DFT results

Cu4PdSb (F-43m, cubic), external pressure of 12 GPa by OFR2 → mean atomic volume 12.7 Å3/atom
CaNRh (P4_2/mmc, tetragonal) by hybrid DFT (HSE06) → mean atomic volume 16.3 Å3/atom
Al3AsN2 (I-4m2, tetragonal) by DFT (PBEsol) → mean atomic volume 13.7 Å3/atom
Cr3Hf2Mn (R-3m, rhombohedral) by HISS → mean atomic volume 14.1 Å3/atom
Co2LiP2 (I4/mmm, tetragonal) by hybrid DFT (HSE06) → mean atomic volume 12.0 Å3/atom
MoNb2Ta (Cmm2, orthorhombic) by MS-PBEl → mean atomic volume 17.2 Å3/atom
Ni3PtSc2 (R-3m, rhombohedral) by DFT (r2SCAN) → mean atomic volume 14.4 Å3/atom
TiRh3 (Pm-3m), -1.5% uniaxial strain along [111] by BEEF-vdW → mean atomic volume 14.3 Å3/atom [experiment: unstrained TiRh3 (Pm-3m): volume 13.96 Å³/atom (diffraction)]
MgGePAs (I212121) by DFT (LDA) → mean atomic volume 22.7 Å3/atom
Sc2RuPd (Fm-3m) by DFT (PBEsol) → mean atomic volume 16.5 Å3/atom
PdTi5 (P4/mmm, tetragonal) by DFT (r2SCAN) → mean atomic volume 16.7 Å3/atom
GeSi4 (C2/m, monoclinic) by DFT (PBEsol) → mean atomic volume 20.5 Å3/atom
O6Ra2SeZn (Fm-3m, cubic) by DFT (LDA) → mean atomic volume 12.8 Å3/atom
bismuth indate (Pnma, orthorhombic) by DFT (r2SCAN) → mean atomic volume 13.7 Å3/atom [experiment: volume 13.99 Å³/atom (diffraction)]
ZnWO4 (P2/c), +2% uniaxial strain along [010] by DFT (LDA) → mean atomic volume 10.7 Å3/atom [experiment: unstrained ZnWO4 (P2/c): volume 11.03 Å³/atom (diffraction)]
CsCl-type RuV by TM → mean atomic volume 13.3 Å3/atom [experiment: volume 13.37 Å³/atom (diffraction)]
AlF6Y (Fm-3m, cubic), (001)-plane biaxial strain: -3% by DFT (r2SCAN) → mean atomic volume 14.9 Å3/atom
Ta (Im-3m) by DFT (LDA) → mean atomic volume 17.1 Å3/atom [experiment: volume 18.01 Å³/atom (diffraction)]
BaCa4Cd (P4/mmm), -3% biaxial strain in the (001) plane by hybrid DFT (HSE06) → mean atomic volume 41.9 Å3/atom
La4AlPt3Ge4 (C2) by BEEF-vdW → mean atomic volume 23.7 Å3/atom
GaNTi2 (R-3m, rhombohedral), external pressure of 10 GPa by optB86b-vdW → mean atomic volume 12.2 Å3/atom
CoCu (Pm-3m) by PET-OMat-S (machine-learned potential) → mean atomic volume 11.3 Å3/atom
Cu3Ni (Pmmm, orthorhombic) by DFT (r2SCAN) → mean atomic volume 11.2 Å3/atom
As2BaPd2Sr (P-3m1, trigonal) by DFT (PBEsol) → mean atomic volume 24.1 Å3/atom
strontium gallate (Pnma, orthorhombic) by r2SCAN+D3(BJ)-ATM → mean atomic volume 10.9 Å3/atom [experiment: SrGa2O4 (P21/c): volume 14.42 Å³/atom (diffraction)]
AlAs2In3Sb2 (R3m, rhombohedral) by hybrid DFT (HSE06) → mean atomic volume 30.2 Å3/atom
gamma-cesium lead iodide (Pnma, orthorhombic), (001)-plane biaxial strain: -1% by MACE-MPA-0 (machine-learned potential) → mean atomic volume 48.1 Å3/atom [experiment: unstrained CsPbI3 (Pnma): volume 44.39 Å³/atom (293 K, diffraction)]
tilasite (AsCaFMgO4), external pressure of 4 GPa by DFT (PBEsol) → mean atomic volume 11.6 Å3/atom [experiment: AsCaFMgO4 (C2/c) at ambient pressure: volume 12.11 Å³/atom (diffraction)]
MgRh5 (Cmmm, orthorhombic) by PET-OMAD-S (machine-learned potential) → mean atomic volume 13.8 Å3/atom
beta1-Mg3Nd by PBEsol+U → mean atomic volume 26.5 Å3/atom [experiment: volume 25.23 Å³/atom (diffraction)]
Al3Cu2PdScZr2 (Amm2, orthorhombic) by hybrid DFT (HSE06) → mean atomic volume 17.0 Å3/atom
K2S4SnTh (P2/m, monoclinic) by DFT (r2SCAN) → mean atomic volume 28.1 Å3/atom